| compound | space group | case | method | result | lab value |
|---|---|---|---|---|---|
| Pb$_{2}$SnO$_{4}$ | No. 135 | - | DD-r²SCANH with spin-orbit coupling | DD-r²SCANH direct–fundamental gap difference E$_{g}$,dir − E$_{g}$ 0.06 eV | - |
| LiTiO$_{2}$ | No. 141 | - | r2SCAN | site magnetic moment (max.) 0.29 μ_B; saturation magnetization 0.00 T; unsigned degree of spin polarisation at E$_{F}$ 0.00 %; energy of the lowest non-ferromagnetic order relative to the ferromagnetic state -5 meV per magnetic atom | - |
| ZrGeSb | No. 129 | - | Ziman's formula (on r²SCAN's electron-phonon coupling, with PBEsol's spin-orbit correction) | temperature coefficient of the phonon-limited resistivity at 300 K (r2SCAN, with any spin-orbit correction) 0.363 % per K | - |
| Cs2N2F | C2/m | - | r2SCAN | ΔE$_{f}$ -1.26 eV atom⁻¹ | - |
| La$_{3}$BeCrS$_{7}$ | No. 173 | - | HSE06 | calculated lowest direct bandgap 2.18 eV | - |
| monoclinic PbSeO$_{4}$ | - | - | r2SCAN | atomic volume 15.1 Å³ per atom | volume = 14.95 Å³/atom (diffraction) |
| ordered K$_{0.8}$Li$_{0.2}$NbO$_{3}$ | No. 6 | - | r²SCANh | magnetization M 0.00 μB/atom | - |
| hatchite (TlAgPbAs$_{2}$S$_{5}$) | - | - | r²SCANh | ΔE$_{f}$ -0.36 eV atom⁻¹ | - |
| Y$_{4}$AsS$_{2}$ (023) | No. 63 | - | r2SCAN | E$_{surf}$ 0.86 J m-2 | - |
| LaPd$_{5}$ | No. 191 | - | r2SCAN | bulk elastic modulus 140 GPa | - |
| MgGa$_{2}$H$_{2}$F$_{6}$ | No. 164 | - | r²SCAN+rVV10 | calculated bandgap 6.56 eV | - |
| ordered ZnTe$_{0.75}$S$_{0.25}$ | No. 160 | - | Boltzmann equation in r²SCAN | r2SCAN BTE coherent share of κ$_{lat}$ at 300 K 3.00 %; ratio of maximum to minimum directional lattice thermal conductivity at 300 K from the Boltzmann transport equation with the r2SCAN functional 1.00; lattice contribution to the thermal conductivity along the least conducting axis at 300 K, calculated by solving the BTE with the r²SCAN functional 6.50 W/(m K); mean relative phonon linewidth at 300 K (BTE, r2SCAN) 3.10 %; Tr(κ$_{L}$)/3 (r2SCAN, T = 300 K) 6.5 W/(m K) | - |
| SiSe | Pnma | - | r²SCAN+D4 | bulk elastic modulus 24 GPa | - |
| FeB-type ZrGe (211) | - | - | r2SCAN | E$_{surf}$ 1.49 J m-2 | - |
| ZnPo | No. 216 | - | r2SCAN | crystal density 7.20 g/cm³; energy above the convex hull of competing phases -304 meV/atom; E$_{coh}$ 2.14 eV atom⁻¹ | density = 7.2 g/cm³ (sphalerite) |
| Y$_{2}$MnFeO$_{6}$ | No. 14 | temperature: 300, grain: 50 | r²SCAN+U | Γ$_{4ph}$/Γ$_{total}$ of heat-carrying phonons at 300 K (r2SCAN+U, BTE) 5.2 %; phonon mean free path at 50% cumulative lattice thermal conductivity at 300 K (BTE, r2SCAN+U) 39.1 nm; κ$_{L}$/κ$_{L}$,bulk for 50 nm grains at 300 K (r2SCAN+U) 59.4 % | - |
| PbSb2O6-type CaSb2O6 | P-31m | gap: G0W0, wavelength: 589, thickness: 500 | r²SCAN with independent particles and G0W0's gap, at 589 nm | sub-direct-gap refractive index n(589 nm) 1.78; birefringence Δn at 589 nm for a photon energy below the direct gap 0.061 | - |
| NbRu3C | Pm-3m | - | r2SCAN | shear modulus G 158 GPa; modulus of elasticity in tension 403 GPa | - |
| Mg$_{3}$TeSe$_{2}$ | No. 36 | - | r2SCAN | atomic volume 28.6 Å³ per atom | - |
| ordered AgInTe$_{1.5}$S$_{0.5}$ | No. 5 | - | Boltzmann equation in r²SCAN+rVV10 | r2SCAN BTE coherent share of κ$_{lat}$ at 300 K 11.11 %; ratio of maximum to minimum directional lattice thermal conductivity at 300 K from the Boltzmann transport equation with the r2SCAN functional 1.33; lattice contribution to the thermal conductivity along the least conducting axis at 300 K, calculated by solving the BTE with the r²SCAN functional 0.66 W/(m K); mean relative phonon linewidth at 300 K (dispersion-corrected r2SCAN) 5.8 %; r2SCAN BTE lattice thermal conductivity at 300 K, averaged over x, y and z 0.80 W/(m K) | - |
| ordered Cd$_{0.5}$Zn$_{0.5}$Te | No. 122 | carriers: electrons | a thermal average over PBEsol's bands (fitted to HSE06's, with spin-orbit coupling) | n-type conductivity effective mass from HSE06 bands 0.111 m₀ | - |
| Ti4FeZn | P4/mmm | - | r2SCAN | average interband ε$_{2}$ from 800 to 2500 nm 31.8; mean absorption cross section per unit volume of a small sphere in water at wavelengths from 700 to 1350 nm 3.9 μm² per μm³; mean absorption cross section per unit volume of a small sphere in water at wavelengths from 400 to 700 nm 11.7 μm² per μm³ | - |
| Sc$_{2}$SnSb | No. 63 | - | r2SCAN | crystal density 5.55 g/cm³; energy above the convex hull of competing phases 24 meV/atom; electronic DOS g(E$_{F}$) 0.37 per eV per atom | - |
| Sc$_{3}$SbTe$_{2}$ | No. 164 | - | r²SCAN+rVV10 | crystal density 5.62 g/cm³; energy above the convex hull of competing phases 51 meV/atom; E$_{coh}$ 4.67 eV atom⁻¹; electronic DOS g(E$_{F}$) 0.60 per eV per atom | - |